Q: What does BLYP give for Te(Se) in CdMgSSe (Pmc2₁) (1 of 8 replaced)?
A: The theoretical widest DOS gap near the Fermi level E_F is 1.734 eV and the theoretical energy gap between occupied and unoccupied states is 1.734 eV.

Task: estimate the HISS result for Se(O) (site 1 of 3) in Zn₂MnO₃ (Cc) (1 of 18 replaced).
Answer: theoretical widest DOS gap near the Fermi level E_F 2.236 eV, theoretical energy gap between occupied and unoccupied states 2.236 eV, M_tot per cell 0.000 μB and largest local spin magnetic moment μ_spin 4.281 μB

Q: What does HSE06+D3(BJ) give for ordered WSe₁.₅Te₀.₅ (P2/m)?
A: The theoretical widest DOS gap near the Fermi level E_F is 1.033 eV and the theoretical energy gap between occupied and unoccupied states is 1.033 eV.

Task: estimate the HSE06 result for K(Sr) in Ruddlesden-Popper strontium orthotitanate (I4/mmm) (1 of 10 replaced).
Answer: theoretical widest DOS gap near the Fermi level E_F 3.105 eV, theoretical energy gap between occupied and unoccupied states 0.000 eV, M_tot per cell 0.999 μB and largest local spin magnetic moment μ_spin 0.172 μB
Experiment gives undoped Sr2TiO4 (Ruddlesden-Popper n=1 layered perovskite, tetragonal, I4/mmm) a band gap of 3.33 eV (powder, UV-Vis diffuse reflectance).

Task: estimate the HLE17 result for Cl(F) (site 2 of 3) in chromium pentafluoride (CrF₅) (C2/c) (1 of 30 replaced) (remark: doubtful).
Answer: theoretical widest DOS gap near the Fermi level E_F 0.258 eV

Task: estimate the r²SCAN result for LiLuC2O6 (R-3).
Answer: theoretical widest DOS gap near the Fermi level E_F 5.214 eV and theoretical energy gap between occupied and unoccupied states 5.214 eV

Task: estimate the HISS result for a neutral As vacancy in KAs4O6Br (P6/mmm) (36-atom cell).
Answer: theoretical widest DOS gap near the Fermi level E_F 3.191 eV and largest local spin magnetic moment μ_spin 0.358 μB

Q: What does r2SCANh give for Zn(Ta) in wolframite indium tantalate (1 of 4 replaced)?
A: The theoretical widest DOS gap near the Fermi level E_F is 2.960 eV, the theoretical energy gap between occupied and unoccupied states is 0.699 eV, the M_tot per cell is 3 μB and the largest local spin magnetic moment μ_spin is 0.867 μB.

Q: What does rSCAN give for O(N) in AlScY₂N₄ (I-4) (6.25% O substitution) (remark: doubtful: the moment doesn't fit the electron count, so bands are partly filled on this k-mesh)?
A: The theoretical widest DOS gap near the Fermi level E_F is 2.426 eV and the theoretical energy gap between occupied and unoccupied states is 0.000 eV.

Q: What does HSE06 give for In₃Sc₄YN₈ (Pm)?
A: The theoretical widest DOS gap near the Fermi level E_F is 2.255 eV and the theoretical energy gap between occupied and unoccupied states is 2.255 eV.

Q: What does RS-DDH give for AlCuF₆ (R-3)?
A: The theoretical widest DOS gap near the Fermi level E_F is 6.300 eV, the theoretical energy gap between occupied and unoccupied states is 4.188 eV and the largest local spin magnetic moment μ_spin is 1.272 μB.

Task: estimate the rev-vdW-DF2 result for CaCs₂F₄ (I4/mmm).
Answer: theoretical widest DOS gap near the Fermi level E_F 6.175 eV and theoretical energy gap between occupied and unoccupied states 6.175 eV

Task: estimate the r2SCAN+rVV10 result for Sn(As) in Cd₃AsI₃ (Pm) (1 of 4 replaced).
Answer: theoretical widest DOS gap near the Fermi level E_F 0.370 eV

Task: estimate the DD-RSH-CAM result for S(Se) (site 2 of 3) in Zn₅CdSe₃Te₃ (Cm) (1 of 9 replaced).
Answer: theoretical widest DOS gap near the Fermi level E_F 2.347 eV and theoretical energy gap between occupied and unoccupied states 2.347 eV

Task: estimate the HSE06 result for AlIn₆P₂As₅ (R3m).
Answer: theoretical widest DOS gap near the Fermi level E_F 0.861 eV and theoretical energy gap between occupied and unoccupied states 0.861 eV

Q: What does DD-r2SCANH give for neutral Se(S) (site 1 of 3) in Zn₆S₅Se (C2) (cell size N_atoms = 36)?
A: The theoretical widest DOS gap near the Fermi level E_F is 3.547 eV and the theoretical energy gap between occupied and unoccupied states is 3.547 eV.